formula; space group; method; result; expt.
Y3Sc2InN6; C2/m; GGA-PBEsol; E_f -1.52 eV per atom; -
PbSnO3; R3m; rMS-RPBEl; calculated bandgap energy 1.22 eV; PbSnO3 (Fd-3m): band gap 2.8 eV (powder, UV-vis diffuse reflectance)